DFT results

compound; space group; case; method; remark; result; measured
hexagonal Al5C3N; P63mc; under biaxial strain of +2% in the (0001) plane; DFT (PBEsol); without LO-TO splitting; highest-frequency Γ mode without LO–TO splitting 865 1/cm; unstrained Al5C3N (P63mc): highest zone-centre phonon = 855 cm⁻¹ (powder, Raman backscattering)
monoclinic Cs2BaSn2Te4 (cesium barium tin telluride); C2/m; -; DFT (PBEsol); -; "transverse acoustic velocity v_T in polycrystalline form 1.352 km/s; elastic-constant Debye temperature T_D 130.2 K"; -
rhombohedral Ti-Ru compound Ti4Ru; R-3m; -; SCAN; doubtful: it includes the strain energy of another functional's geometry; formation energy -0.40 eV/atom; -
rhombohedral SrSb2SnO6; R3; at 4 GPa; Hartree-Fock; -; calculated direct band gap 10.49 eV; -
tetragonal In2Al3P5 (indium aluminum phosphide); I-4m2; at 2 GPa; DFT (PBEsol); -; minimum optical phonon frequency ω_min at the Γ point (imaginary modes negative) 54.78 1/cm; -
tetragonal Hg-Hf-Pd compound HgHfPd; P4/nmm; -; DFT (PBEsol); -; B_0 113 GPa; -
tetragonal Mo4SiGe; I422; -; DFT (r2SCAN); -; mean atomic volume 14.8 Å^3/atom; -
CrVO4-type GaPO4; -; -; vdW-DF-C09; -; mean atomic volume 10.3 Å^3/atom; GaPO4 (P3121): volume = 12.74 Å³/atom (293 K, diffraction)
trigonal Zn2SeTe; P3m1; at 0.5 GPa; hybrid DFT (HSE06); -; volume change -0.916 %; -
cubic TiAl3N4 (titanium aluminum nitride); Pm-3m; -; DFT (PBEsol); -; B_0 266 GPa; -
monoclinic Sr2TlTaO6 (strontium thallium tantalum oxide); C2/m; -; DFT (r2SCAN); doubtful; hole eff. mass (directional harmonic avg.) 0.646 mₑ; -
CaPt3Cu2; P6/mmm; -; hybrid DFT (HSE06); -; minimum optical phonon frequency ω_min at the Γ point (imaginary modes negative) 50.91 1/cm; -
orthorhombic Y-Rh-In compound YRhIn2; Cmcm; under biaxial strain of +0.8% in the (100) plane; DFT (r2SCAN); -; "DOS near E_F (about ±0.2 eV) 0.535 states/eV per atom; elastic strain energy 0.915 meV per atom; mean biaxial stress (tension positive) 0.730 GPa"; -
Zn2GeSiSb4; I-4; -; hybrid DFT (HSE06); -; calculated direct band gap 0.862 eV; -
cubic Rb4H3I; Pm-3m; -; DFT (r2SCAN); -; mean atomic volume 38.3 Å^3/atom; -
cubic La-Y-In-Al compound LaYInAl; F-43m; -; SCAN+rVV10; -; calculated E_gap 0.00 eV; -
tetragonal Cs2TeCl4I2; I4/mmm; at 3 GPa; DFT (PBEsol); -; "minimum optical phonon frequency ω_min at the Γ point (imaginary modes negative) 29.03 1/cm; ⟨ε_∞⟩ 5.903; polarization-averaged long-wavelength refractive index 2.430"; -
cubic Cd-Pt-Ni-Pb compound CdPtNiPb; F-43m; -; SevenNet-0 (machine-learned potential); -; mean atomic volume 18.1 Å^3/atom; -
cubic Pt-Mn compound PtMn; Pm-3m; constrained to the NiMn lattice; HSE12; -; net magnetic moment μ 2.37 μB per atom; -
trigonal SnSi5C4Ge2; P3m1; -; r2SCAN-L; -; formation energy 0.32 eV/atom; -
MoPt2-type VPt2; -; -2.25% biaxial (010) strain at constant perpendicular cell length; MEAM (force field); -; minimum optical phonon frequency ω_min at the Γ point (imaginary modes negative) 112.3 1/cm; -
tetragonal RuCo2GeSi2; P4mm; -; HISS; -; "DOS near E_F (about ±0.2 eV) 0.138 states/eV per atom; spin polarization P close to the Fermi level 10.00 %; largest on-site spin moment 1.193 Bohr magnetons"; -
B3N2As; I-4m2; -; DSH; -; calculated E_gap 1.71 eV; -
Bi3SbS3Te3; Pm; -1.6% uniaxial strain along [010]; HSE06+D3(BJ); -; calculated E_gap 0.86 eV; -